Simulation summary

MnAlP (space group Pnma)
functional: r2SCAN meta-GGA
maximum local spin magnetic moment μ_spin within a sphere: 2.21 μ_B
energy change from the most favourable altermagnetic order to the most favourable competing order: -41 meV per magnetic atom

SrLa7Cu3ZnO16 (space group P1)
functional: r2SCAN meta-GGA
maximum local spin magnetic moment μ_spin within a sphere: 0.38 μ_B

CsMnAs (space group P4/nmm)
functional: r2SCAN+rVV10
maximum local spin magnetic moment μ_spin within a sphere: 4.08 μ_B
experiment: ordered moment 4.07 μB (powder, for Mn, 10 K, neutron diffraction)

NbV3Ru4 (space group P4/mmm)
functional: r2SCAN meta-GGA
maximum local spin magnetic moment μ_spin within a sphere: 0.60 μ_B

V12NiSn3 (space group Pmmm)
functional: r2SCAN meta-GGA
maximum local spin magnetic moment μ_spin within a sphere: 1.29 μ_B
average spin splitting within 1 eV below the valence band maximum: 0.028 eV
mean spin-splitting energy over the first 1 eV of the unoccupied bands: 0.034 eV
max. current spin polarization P_max: 9 %

Zn2MnS3 (space group Cc)
functional: r2SCAN meta-GGA
maximum local spin magnetic moment μ_spin within a sphere: 4.15 μ_B
energy change from the most favourable altermagnetic order to the most favourable competing order: -2.1 meV per magnetic atom

La2Mn2Zn15 (space group R-3m)
functional: r2SCAN meta-GGA
maximum local spin magnetic moment μ_spin within a sphere: 3.89 μ_B

BaCo2Ga2 (space group Fddd)
functional: r2SCAN meta-GGA
maximum local spin magnetic moment μ_spin within a sphere: 1.23 μ_B
energy change from the most favourable altermagnetic order to the most favourable competing order: -5.2 meV per magnetic atom

CrCoAl12 (space group Amm2)
functional: r2SCAN meta-GGA
maximum local spin magnetic moment μ_spin within a sphere: 0.44 μ_B

Nb2MnIr5 (space group Amm2)
functional: r2SCAN meta-GGA
maximum local spin magnetic moment μ_spin within a sphere: 3.47 μ_B

FeSnF4 (space group C2/c)
functional: r2SCAN+U
maximum local spin magnetic moment μ_spin within a sphere: 3.43 μ_B
energy change from the most favourable altermagnetic order to the most favourable competing order: -0.4 meV per magnetic atom

RbCeTa2O7 (space group P4/mmm)
functional: r2SCAN+U
maximum local spin magnetic moment μ_spin within a sphere: 0.96 μ_B

Li2Ba2NpS5 (space group C2/m)
functional: r2SCAN meta-GGA
maximum local spin magnetic moment μ_spin within a sphere: 2.93 μ_B

Zn2MnO3 (space group Cc)
functional: r2SCAN+U
maximum local spin magnetic moment μ_spin within a sphere: 4.01 μ_B
average spin splitting within 1 eV below the valence band maximum: 0.015 eV
mean spin-splitting energy over the first 1 eV of the unoccupied bands: 0.008 eV
energy change from the most favourable altermagnetic order to the most favourable competing order: 0.6 meV per magnetic atom

CuSn(PO4)2 (space group P2_1/m)
functional: r2SCAN+U
maximum local spin magnetic moment μ_spin within a sphere: 0.75 μ_B

Zr3Co2Au3 (space group P-62m)
functional: r2SCAN meta-GGA
maximum local spin magnetic moment μ_spin within a sphere: 0.89 μ_B
average spin splitting within 1 eV below the valence band maximum: 0.013 eV
mean spin-splitting energy over the first 1 eV of the unoccupied bands: 0.009 eV
max. current spin polarization P_max: 0.0 %
energy change from the most favourable altermagnetic order to the most favourable competing order: 4.6 meV per magnetic atom

GdBe3As3 (space group R-3)
functional: r2SCAN meta-GGA
maximum local spin magnetic moment μ_spin within a sphere: 7.00 μ_B

TlMnSnBr5 (space group C2/c)
functional: r2SCAN+U+rVV10
maximum local spin magnetic moment μ_spin within a sphere: 4.42 μ_B

skutterudite CeOs4P12
functional: r2SCAN meta-GGA
maximum local spin magnetic moment μ_spin within a sphere: 0.56 μ_B

VCrIr3 (space group P-1)
functional: r2SCAN meta-GGA
maximum local spin magnetic moment μ_spin within a sphere: 2.35 μ_B

Mn2Ge (space group P6_3/mmc)
functional: r2SCAN meta-GGA
maximum local spin magnetic moment μ_spin within a sphere: 3.69 μ_B
energy change from the most favourable altermagnetic order to the most favourable competing order: -183 meV per magnetic atom

Cs2Ag2MnCl6 (space group C2/m)
functional: r2SCAN+U+rVV10
maximum local spin magnetic moment μ_spin within a sphere: 4.47 μ_B

AgPtTeO6 (space group C2/c)
functional: r2SCAN meta-GGA
maximum local spin magnetic moment μ_spin within a sphere: 0.37 μ_B
average spin splitting within 1 eV below the valence band maximum: 0.047 eV
mean spin-splitting energy over the first 1 eV of the unoccupied bands: 0.034 eV
energy change from the most favourable altermagnetic order to the most favourable competing order: 1.1 meV per magnetic atom

RbMnP (space group P4/nmm)
functional: r2SCAN+rVV10
maximum local spin magnetic moment μ_spin within a sphere: 3.91 μ_B
experiment: ordered moment 3.87 μB (powder, for Mn, 12.5 K, neutron diffraction)